Computed values

At the HSE06+D3 level, α-SnS [Pnma] shows a lattice constant a of 10.962 Å, a lattice constant b of 3.937 Å and a lattice constant c of 4.273 Å. In the lab, it shows a = 11.201, b = 3.988, c = 4.332 Å (powder XRD, on the paper's own axes).
According to PBE0, lanthanum zirconate pyrochlore has a lattice constant a of 10.784 Å. Experiment gives it a = 10.795 Å (powder XRD at ambient conditions).
According to OFR2, C15 Mo2Zr has a net moment of 0.00 μB/atom.
At the r2SCAN+rVV10 level, strontianite (strontium carbonate) shows a cohesive energy of 6.15 eV per atom.
At the rev-vdW-DF2 level, magnesium tetraboride [Pnma] shows a volume of 8.9 Å³/atom. Experimentally, it has a volume of 9.04 Å³/atom (diffraction).
At the vdW-DF3-opt2 level, Sr-åkermanite (strontium magnesium disilicate) shows a volume of 13.8 Å³/atom. Experimentally, it has a volume of 13.81 Å³/atom (293 K, diffraction).
At the r2SCAN0 level, rhombohedral Bi [R-3m] shows a volume of 36.7 Å³/atom. In the lab, Bi (R-3m) shows a volume of 35.39 Å³/atom (diffraction).
At the BEEF-vdW level, kagome Sn2Fe3 shows a lattice constant a of 5.367 Å and a lattice constant c of 19.928 Å. In experiments on it, a = 5.344, c = 19.845 Å (rhombohedral).
According to vdW-DF-cx, molybdenum has an isotropic shear modulus of 125 GPa, an isotropic Young's modulus of 326 GPa, an isotropic Poisson's ratio of 0.305, an elastic constant C11 of 490 GPa, an elastic constant C12 of 174 GPa and an elastic constant C13 of 174 GPa. As measured, it has a shear modulus of 126 GPa (polycrystal, 293 K), a Young's modulus of 324 GPa (bcc, 298 K), a Poisson's ratio of 0.3 (bcc, polycrystal, from sound speeds), a C11 of 463.7 GPa (single crystal, 273 K) and a C12 of 172.4 GPa (bcc, single crystal, 298 K).
At the r2SCAN meta-GGA level, alpha-copper(I) azide shows an energy of formation of 0.60 eV/atom. In the lab, it shows a formation enthalpy of 66.7 kcal/mol (298 K).
According to DFT (PBEsol), Heusler MnCo2Si has a lattice constant a of 5.560 Å. Measurements on MnCo2Si (Fm-3m) find a = 5.654 Å (L2_1 Heusler).
According to LAK, spinel Rh2CuS4 has a volume of 17.8 Å³/atom. Experiment gives it a volume of 16.76 Å³/atom (diffraction).
According to r2SCAN+rVV10, strontium peroxide [I4/mmm] has a cohesive energy of 4.71 eV per atom.
At the r2SCAN+D4 level, chalcocyanite (copper sulfate) shows a volume of 11.2 Å³/atom. In the lab, it shows a volume of 11.36 Å³/atom (diffraction).
According to MS2, B1 barium telluride has a calculated band gap of 1.87 eV.
At the r2SCAN meta-GGA level, cubic chromium nitride shows a spin moment of Cr of 2.33 μB. Measurements on CrN (Fm-3m) find an ordered moment of 2.4 μB (for Cr, in the orthorhombic phase below the Néel point, by neutron diffraction).
At the BEEF-vdW level, CsVO3 [Pbcm] shows a lattice constant a of 5.740 Å, a lattice constant b of 12.775 Å and a lattice constant c of 5.871 Å. Experiment gives it a = 5.393, b = 12.249, c = 5.786 Å (diffraction, on the paper's own axes).
According to DFT (PBE), LiYF4 [I41/a] has an elastic constant C33 of 150 GPa, an elastic constant C44 of 36.6 GPa and an elastic constant C66 of 24.1 GPa. Experimentally, LiYF4 (I41/a) has a C33 of 156 GPa (ultrasonic), a C44 of 40.6 GPa (ultrasonic) and a C66 of 17.7 GPa (tetragonal, single crystal, 298 K).
At the SCAN level, alpha-indium(I) chloride shows a lattice constant a of 12.357 Å. When it is measured, a = 12.373 Å (β (yellow, cubic)).
According to r2SCAN0, α-strontium phosphate has a calculated band gap of 8.80 eV.
At the G0W0@PBE level, calcite-type gallium borate (r2SCAN-optimized structure) shows a calculated band gap of 6.83 eV.
According to BEEF-vdW, bismuth telluroiodide [P3m1] (remark: without LO-TO splitting) has a top optical phonon of 142 cm-1. In experiments on it, the highest zone-centre phonon is 150 cm⁻¹ (trigonal layered ambient-pressure phase, single crystal, polarised Raman spectroscopy).
At the HSE06 hybrid DFT level, chalcanthite (CuSO4·5H2O) (geometry from r2SCAN plus rVV10 nonlocal correlation) shows a calculated band gap of 4.64 eV.
According to PBE0, SnGaKSe4 [I222] has a lattice constant a of 6.478 Å, a lattice constant b of 8.469 Å and a lattice constant c of 8.406 Å.
According to RPBE, aluminum antimonide has an isotropic shear modulus of 28.9 GPa, an isotropic Young's modulus of 71.7 GPa, an isotropic Poisson's ratio of 0.241, an elastic constant C11 of 73.7 GPa, an elastic constant C12 of 32.3 GPa and an elastic constant C13 of 32.3 GPa. When it is measured, the shear modulus is 31.9 GPa, the Young's modulus is 83 GPa (polycrystal, 298 K), the Poisson's ratio is 0.33 (zincblende), the C11 is 89.39 GPa (sphalerite, 300 K, ultrasonic wave propagation) and the C12 is 43 GPa.
At the revPBE level, Td-tungsten ditelluride (remark: it relaxed far from the starting structure) shows an energy of formation of -0.11 eV/atom. Experiment gives WTe2 (Pmn21) a formation enthalpy of -38 kJ/mol (single crystal, 298.15 K, fluorine combustion calorimetry).
At the HSE06 hybrid DFT level, platinum diselenide [P-3m1] (remark: it relaxed far from the starting structure) shows a highest phonon at Γ with LO-TO splitting of 243 cm⁻¹.
According to r2SCAN+rVV10, layered lithium cobalt oxide [R-3m] has a bulk modulus of 169 GPa. As measured, LiCoO2 (R-3m) has a bulk modulus of 149 GPa (powder, high-pressure X-ray diffraction).
At the HSE06 hybrid DFT level, C12A7 [I-4] (remark: without LO-TO splitting) shows a top optical phonon of 933 cm-1.
According to r2SCAN-L, tetragonal pentatantalum trisilicide has an energy of formation of -0.57 eV/atom. When it is measured, the formation enthalpy is -334.9 kJ/mol.
At the rVV10 level, antifluorite beryllium carbide shows an isotropic shear modulus of 226 GPa, an isotropic Young's modulus of 492 GPa, an isotropic Poisson's ratio of 0.0887, an elastic constant C11 of 566 GPa, an elastic constant C12 of 16.0 GPa and an elastic constant C13 of 16.0 GPa. In the lab, Be2C (Fm-3m) shows a Young's modulus of 313.81 GPa (293 K) and a Poisson's ratio of 0.1 (ceramic, 298 K, hot pressed, 92% dense, 90-96% pure).
At the PBE+D3 level, ZnYCsSe3 [Cmcm] shows a volume of 29.4 Å³/atom. In the lab, it shows a volume of 29.82 Å³/atom (153 K, diffraction).